AgBS₂ (space group C2/c) / DFT-r2SCAN / cell volume per atom: 19.8 Å^3/atom
YSeO₃F (space group P2₁/c), H atom occupying an O lattice site (H_O) (3-fold site), 1 in every 12 substituted / DFT (LDA) (remark: doubtful: it includes the strain energy of another functional's geometry) / energy of substitution: 4.44 eV
MgZn2O3 (space group Pmn21) / r2SCAN+D4 / calculated largest eigenvalue gap in the neighborhood of the Fermi level: 1.758 eV / calculated highest occupied to lowest unoccupied eigenvalue gap: 1.758 eV [measured: MgZn2O3 (alloy, P63mc): band gap = 3.99 eV (film, optical transmission)]
CoAuAgSn2 (space group P3m1), (11-20) surface, 6.5 Å film / HSE03 / density of states within about 0.2 eV of the Fermi energy: 0.380 states/eV per atom / spin polarization near the Fermi level: -8.92 % / maximum local spin moment: 1.966 μ_B
molybdenum germanide (Mo₅Ge₃) (space group C2/c) / DFT-PBEsol / density of states within about 0.4 eV of the Fermi energy: 0.692 states/eV per atom
Ga₃In₃AsSb₅ (space group Cm), neutral As-on-Ga antisite defect (As_Ga) (next to 1 As and 3 Sb), 36-atom supercell, referenced to the pure elements / DFT-HSE06 (remark: doubtful: it includes the strain energy of another functional's geometry) / formation energy E_f: 1.72 eV
ScZrRuCo intermetallic (space group F4̄3m) / DFT-PBEsol / density of states within about 0.4 eV of the Fermi energy: 0.533 states/eV per atom
nickel indium nitride (Ni₆In₂N) (space group Fm3̄m), (111) slab, d_slab = 4.3 Å / N12 (remark: doubtful: it includes the strain energy of another functional's geometry) / surface energy: 1.49 J m⁻²
delafossite AgAlO2 (space group R-3m), Cd substituting for Ag, 1 in 7 / DFT-r2SCAN / energy of substitution: 0.34 eV
Zr₄CoAg intermetallic (space group P4/mmm), (110) slab, d_slab = 9.0 Å / DFT-PBEsol / density of states within about 0.2 eV of the Fermi energy: 1.083 states/eV per atom / maximum local spin moment: 0.000 μ_B
Sr₂Sb₂Te (100) (space group I4/mmm), d_slab = 8.6 Å / r2SCAN+SOC / valence band maximum below the vacuum level: 4.31 eV
La₂Pd₄Ga₃Al intermetallic (space group C222), Pt atom occupying a Pd lattice site (Pt_Pd) (site 1 of 3), 1 in every 12 substituted / DFT-r2SCAN / energy of substitution: -0.46 eV
tantalum niobium nitride (TaNbN₂) (space group P6̄m2) / MACE-MPA-0 (machine-learned potential) / cell volume per atom: 10.9 Å^3/atom
K2LiCrF6 (space group Fm-3m), Na substituting for K, 1 in 8 / DFT-r2SCAN / a: 7.894 Å / mean distance between the dopant and its 12 nearest neighbours: 2.748 Å / atomic volume change ΔΩ/Ω_0: -1.216 %
Sr₃CaZn₂ intermetallic (space group P4/mmm), (110) slab, d_slab = 8.2 Å / HSE12s / calculated band-gap energy: 0.00 eV
vanadium nitride (V₈N) (space group P4₂/mnm), (100) slab, d_slab = 17.2 Å / DFT-PBEsol / density of states within about 0.2 eV of the Fermi energy: 1.051 states/eV per atom
mercury zinc selenide (HgZn₂Se₃) (space group P3m1), In atom occupying a Zn lattice site (In_Zn) (site 4 of 4), 1 in every 12 substituted / r2SCAN+rVV10 (remark: doubtful) / energy of substitution: 1.07 eV
Th₂N₂Se (space group P3̄m1), Sb atom occupying a Se lattice site (Sb_Se), 1 in every 6 substituted / r2SCAN+D4 / total spin moment m_s of the cell: 1 μ_B / maximum local spin moment: 0.472 μ_B
silver bromide (AgBr), (110)-oriented film, ~14 Å thick / DFT-PBEsol / a: 4.011 Å / b-axis lattice constant: 5.672 Å / average nearest-neighbour interatomic distance: 2.778 Å / vertical distance between the top and bottom atoms: 12.19 Å
Ca4N2ClI (space group R-3m), (11-20) surface, 3.7 Å film / DFT (LDA) (remark: doubtful: it includes the strain energy of another functional's geometry) / surface energy: 0.75 J m⁻²
Ti₆Rh₇Al₁₆ intermetallic (space group Fm3̄m) / DFT-HSE06 / density of states within about 0.4 eV of the Fermi energy: 0.413 states/eV per atom
Pt₂SnSSe₅ (space group P3m1), neutral Pt vacancy (V_Pt) (next to 3 S and 3 Se), 36-atom host supercell / r2SCAN+D3(BJ) / average outward breathing displacement of the defect's nearest neighbours: 0.065 Å / largest host-atom relaxation distance: 0.398 Å
Ir₅Sn₇ intermetallic (space group I4mm), In atom occupying a Sn lattice site (In_Sn) (site 1 of 3), 1 in every 21 substituted / DFT (LDA) / density of states within about 0.4 eV of the Fermi energy: 0.404 states/eV per atom
CsAcS2 (space group R-3m), (11-20) surface, 4.4 Å film / HLE17 / valence band maximum below the vacuum level: 5.46 eV
Na2SrO2 (space group P-3m1), (11-20) surface, 9.4 Å film / DFT-r2SCAN / surface energy: 0.96 J m⁻²
scandium titanium nitride (Sc₄TiN₄) (space group I4/m) / OFR2 / calculated band-gap energy: 0.00 eV
TiAuZn2 (space group F-43m), (110) surface, 8.8 Å film / DFT-r2SCAN / average nearest-neighbour interatomic distance: 2.641 Å / geometric slab thickness excluding atomic radii: 7.576 Å / shortest interatomic contact: 2.611 Å
Mg₁₄GaSn intermetallic (space group Amm2), neutral H at an interstitial site (Hᵢ), 32-atom supercell, referenced to the pure elements / LAK (remark: doubtful: it includes the strain energy of another functional's geometry) / formation energy E_f: 0.43 eV
δ-Ni₂Al₃ (space group P3̄m1), As atom occupying an Al lattice site (As_Al) (11-fold site), 1 in every 18 substituted / DFT-HSE06 (remark: doubtful: it includes the strain energy of another functional's geometry) / energy of substitution: 0.53 eV
Ta₁₀CuPd intermetallic (space group P1̄) / DFT-PBEsol / density of states within about 0.4 eV of the Fermi energy: 0.819 states/eV per atom / G_VRH: 64.58 GPa / aggregate Young's modulus Y (VRH): 175.6 GPa / highest Γ-point phonon frequency of the simulation cell: 184.2 cm^-1 / Ta₅Cu–Ta₅Pd mixing energy (C2/m endmembers as reference): 6.147 meV atom⁻¹ / Poisson's ratio (Voigt–Reuss–Hill average): 0.360
AgBSe2 (space group P-1), sheet, 1 layer / GW (G0W0@r2SCAN) / calculated band-gap energy: 3.45 eV
GeSi₁₀C (space group P3m1), As atom occupying a Si lattice site (As_Si) (site 2 of 10), 1 in every 40 substituted / DFT-r2SCAN / a: 3.755 Å / lattice parameter c: 18.43 Å / mean distance between the dopant and its 4 nearest neighbours: 2.403 Å / atomic volume change ΔΩ/Ω_0: 0.017 %